DFT results

formula	space group	functional	result	experiment
Cs2SrU2O7	I4/mmm	r2SCAN+U shifted to the HSE06 gap	refractive index at 589 nm (across c) 1.94; refractive index at 589 nm (along c) 2.01	-
Ca8AuSb5	I-4	r2SCAN+rVV10 shifted to the HSE06 gap	refractive index at 589 nm (across c) 3.86; refractive index at 589 nm (along c) 3.30	-
Sr2SiS4	Ama2	r2SCAN+rVV10 shifted to the HSE06 gap	refractive index at 589 nm (along a) 2.19; refractive index at 589 nm (along b) 2.17; refractive index at 589 nm (along c) 2.21	-
CsK2TlCl4	P2/m	r2SCAN+rVV10 shifted to the HSE06 gap	refractive index at 589 nm (nearly perpendicular to the bc plane) 1.72; refractive index at 589 nm (along b) 1.72; refractive index at 589 nm (at 9° from c) 1.73	-
Na3Y3TeS8	R-3m	r2SCAN shifted to the HSE06 gap	refractive index at 589 nm (across c) 2.94; refractive index at 589 nm (along c) 2.51	-
(N2)(AsF5)	P1	r2SCAN+rVV10 shifted to the HSE06 gap	refractive index at 589 nm (at 4° from b) 1.35; refractive index at 589 nm (at 44° from a) 1.36; refractive index at 589 nm (at 30° from c) 1.43	-
C2H3CuN4S	P21/c	r2SCAN+rVV10 shifted to the HSE06 gap	refractive index at 589 nm (at 50° from a) 1.93; refractive index at 589 nm (along b) 2.05; refractive index at 589 nm (at 26° from c) 2.18	-
Ba4Bi2S	I4/mmm	r2SCAN+rVV10 shifted to the HSE06 gap	refractive index at 589 nm (across c) 3.22; refractive index at 589 nm (along c) 3.48	-
LiCuMgS2	Pccm	r2SCAN shifted to the HSE06 gap	refractive index at 589 nm (along a) 2.19; refractive index at 589 nm (along b) 2.23; refractive index at 589 nm (along c) 2.22	-
Ca3AlAs3	Cmce	r2SCAN+rVV10 shifted to the HSE06 gap	refractive index at 589 nm (along a) 3.46; refractive index at 589 nm (along b) 3.30; refractive index at 589 nm (along c) 3.44	-
C16H32O4	P-1	r2SCAN+rVV10 shifted to the HSE06 gap	refractive index at 589 nm (at 46° from a) 1.56; refractive index at 589 nm (at 44° from a) 1.58; refractive index at 589 nm (at 42° from c) 1.62	-
Tl2NdBiS4	P2/m	r2SCAN+rVV10 shifted to the HSE06 gap	refractive index at 589 nm (at 13° from a) 3.49; refractive index at 589 nm (along b) 3.63; refractive index at 589 nm (at 31° from c) 3.65	-
germanium dioxide	Fddd	r2SCAN shifted to the HSE06 gap	refractive index at 589 nm (along a) 1.58; refractive index at 589 nm (along b) 1.60; refractive index at 589 nm (along c) 1.58	GeO2 (P3121): refractive index 1.735 (at 589 nm, along c, polarizing microscope); GeO2 (quartz type, P3121): refractive index 1.697 (single crystal, at 589 nm, in the basal plane)
CsPuCl6	C2/m	r2SCAN+rVV10 shifted to the HSE06 gap	refractive index at 589 nm (at 24° from a) 1.99; refractive index at 589 nm (along b) 2.01; refractive index at 589 nm (at 52° from c) 2.02	-
ZnC2O4·4H2O	P3121	r2SCAN+rVV10 shifted to the HSE06 gap	refractive index at 589 nm (across c) 1.52; refractive index at 589 nm (along c) 1.53	-
rhabdophane-type neodymium phosphate	-	r2SCAN shifted to the HSE06 gap	refractive index at 589 nm (across c) 1.64; refractive index at 589 nm (along c) 1.71	NdPO4 (monazite, P21/c): refractive index 1.793 (at 589 nm, least principal value, natural mineral), refractive index 1.86 (at 589 nm, greatest principal value, natural mineral)